crystal	space group	case	method	remark	result	experiment
monoclinic BaSrCuSi2O7	P21	-	HSE06	-	density 4.332 g/cm³; mean distance to the nearest neighbour 1.809 Å; lattice constant a 5.174 Å; lattice constant b 8.221 Å; lattice constant c 8.231 Å; β of the conventional cell 90.72 °	-
tetragonal Au3Cu2	I4/mmm	Cu-site Li, substitution level 1/10	r²SCAN+rVV10	-	density of states within about 0.4 eV of the Fermi level 0.247 states/eV per atom	-
cubic BaZn	Pm-3m	(110) slab, 16.9 Å thick film	PBEsol	-	surface energy 0.52 J/m²	-
orthorhombic MgRuIn2	Cmcm	-	r2SCAN	-	lattice constant a 3.449 Å; lattice constant b 10.47 Å; lattice constant c 8.685 Å; density 7.516 g/cm³; mean distance to the nearest neighbour 2.726 Å; shortest distance between two atoms 2.712 Å	-
tetragonal Sc2ZrGa2	P4/mbm	(100) slab, 11.4 Å thick film	PBEsol	-	surface energy 1.75 J/m²	-
cubic AuGa2	Fm-3m	-	PBEsol	-	volume 18.9 Å³ per atom	volume = 18.57 Å³/atom (diffraction)
tetragonal MnN	I4/m	-	r2SCAN	-	density of states within about 0.2 eV of the Fermi level 0.669 states/eV per atom	-
trigonal CaMg2PBi	P3m1	(11-20) slab, 4.5 Å thick film	r²SCAN+D4	-	ionization potential 4.55 eV	-
RhPd5	Cmmm	(010) surface, 17.4 Å film	r²SCAN+D3(BJ)-ATM	-	surface energy 1.95 J/m²	-
monoclinic CuInW2O8	P2	neutral W monovacancy (site 2 of 2), relative to the pure elements, supercell of 24 atoms	WC	doubtful: it includes the strain energy of another functional's geometry	formation energy 13.01 eV	-
Cs3Bi3S3Te2Se	Cm	-	PBEsol	doubtful	mean electronic relative permittivity 9.474; long-wavelength refractive index (mean over directions) 3.078	-
cubic Ba2ScRuO6	Fm-3m	Ba-site La, substitution level 1/6	PBEsol	not the ground state	lattice constant a 8.055 Å; mean distance from the doped site to its 12 nearest neighbours 2.774 Å; change in volume per atom -0.975 %	-